According to r²SCAN+rVV10, CoScVS₄ (C2/m) has a mass per unit volume of 3.77 g/cc, an E_compound − E_competing phases of 59 meV/atom and an E_coh of 5.11 eV atom⁻¹.
At the r²SCAN level, the (041) KTlBiF₆ surface (Cmmm) shows a surface energy σ of 0.26 J/m².
According to r²SCAN, Hf₃BC₂ (Cmcm) has an E_compound − E_competing phases of 45 meV/atom and a DOS at EF of 0.22 per eV per atom.
At the r²SCAN level, the (103) TaMn surface (P4/nmm) shows a surface energy σ of 2.21 J/m².
According to r²SCAN, Ba₂Nb₂O₅ (P4/mmm) has an E_f of -2.85 eV atom⁻¹.
According to HSE06, chalcopyrite zinc tin diphosphide (I4̄2d) has a calculated band gap of 1.68 eV. Experimentally, ZnSnP2 (I-42d) has a band gap of 1.6 eV (chalcopyrite, direct, approximate value).
At the rev-vdW-DF2 level, Sn₂Se₂S (R3̄m) shows a calculated band gap of 0.00 eV.
According to r²SCAN+U+rVV10, molybdenum trichloride oxide (MoOCl₃) (P4̄2₁m) has a G of 13 GPa and a Young modulus of 30 GPa.
According to r²SCAN, the (112̄0) Zn₂AuInO₄ surface (R3̄m) has a surface energy σ of 1.10 J/m².
According to HSE06, GaAlTeSe₂ (Cc) has a calculated band gap of 1.45 eV.
At the r²SCAN+U level, Ba₃LaMo₃O₁₂ (R3c) shows an E_f of -2.62 eV atom⁻¹.
At the r²SCAN+rVV10 level, ZnGa(CN₂)N (P222₁) shows an atomic volume of 12.2 A^3/atom.
According to r²SCAN+rVV10, Ca₃AsN (Pm3̄m) has a total magnetic moment per atom of 0.00 μB/atom.
At the r²SCAN level, Ta4Si (P-1) shows an atomic volume of 17.3 A^3/atom.
According to r²SCAN, Mn3Fe3BAs2 (P-62m) has a mass per unit volume of 7.64 g/cc, an E_compound − E_competing phases of 65 meV/atom, an E_coh of 4.21 eV atom⁻¹ and a DOS at EF of 0.25 per eV per atom.
According to r²SCAN+rVV10, Ag₅S₃ (C2) has an E_f of -0.09 eV atom⁻¹.
At the r²SCAN+rVV10 level, ScAsTe (Pnma) shows a total magnetic moment per atom of 0.00 μB/atom.
At the r²SCAN level, YMgRh₂IrZn (Cm) shows an atomic volume of 16.7 A^3/atom.
According to HSE06, with r²SCAN's spin-orbit correction, ordered Cd₀.₅Zn₀.₅GeAsP (C2) (light: sun, lifetime: 1, gap: HSE06, bands: semilocal) has a calculated absorber band gap in the cell of 1.31 eV.
According to r²SCAN, VCoSi (Pnma) has a bulk modulus K of 194 GPa.
According to r²SCAN, CaPt₃P₂F₂ (C2/m) has an E_f of -1.75 eV atom⁻¹.
At the HSE06 level, ZrSeS (P2/m) shows a calculated band gap of 1.15 eV. Experiment gives ZrSeS (alloy, P-3m1) a band gap of 1.32 eV (optical absorption).
According to r²SCAN+rVV10, anti-Ruddlesden–Popper Ba4As2O (I4/mmm) has a mass per unit volume of 5.23 g/cc, an E_compound − E_competing phases of -26 meV/atom and an E_coh of 4.36 eV atom⁻¹.
At the r²SCAN+rVV10 level, Ba₂SrPb₂Sn₄ (C2/m) shows a bulk modulus K of 38 GPa.
At the r²SCAN+rVV10 level, TaFe2As3 (P-6m2) shows a largest atomic magnetic moment of 2.89 μ_B, a net magnetization of 0.00 T, a Fermi-level spin polarization magnitude of 0.00 % and a lowest energy among non-FM spin configurations, referenced to FM of -165.2 meV per magnetic atom.
At the r²SCAN+rVV10 level, BiPtO₄ (C2/c) shows an atomic volume of 12.1 A^3/atom.
At the r²SCAN level, ZnTa₂O₅ (Pmmm) shows an E_f of -2.38 eV atom⁻¹.
According to r²SCAN+rVV10, Sc2Au3P4 (Cm) has a mass per unit volume of 7.10 g/cc, an E_compound − E_competing phases of 108 meV/atom, an E_coh of 4.49 eV atom⁻¹ and a DOS at EF of 0.13 per eV per atom.
According to r²SCAN+rVV10, harmonic, Pd₂SnS₁₂ (P1) has a lowest Γ-point optical phonon frequency (r2SCAN, negative if imaginary) of 27 1/cm, a highest q = 0 phonon frequency from the analytic part of the r2SCAN dynamical matrix of 479 1/cm, a minimum r2SCAN phonon frequency at cell-doubling zone-boundary points (negative if imaginary) of 11 1/cm, a r2SCAN most negative phonon frequency (0 if no imaginary modes) of 0 1/cm, a highest frequency in the r²SCAN phonon dispersion of 484 1/cm and a mean phonon wavenumber at the r²SCAN level of 237 1/cm.
According to r²SCAN, Li₃LaGa₂ (C2/m) has a G of 16 GPa and a Young modulus of 42 GPa.
According to r²SCAN, calcium ferrite-type CaAl₂O₄ (Pnma) has a G of 137 GPa and a Young modulus of 337 GPa.
At the r²SCAN+rVV10 level, the (001) Ac₂O₂Se surface (I4/mmm) shows a surface energy σ of 0.94 J/m².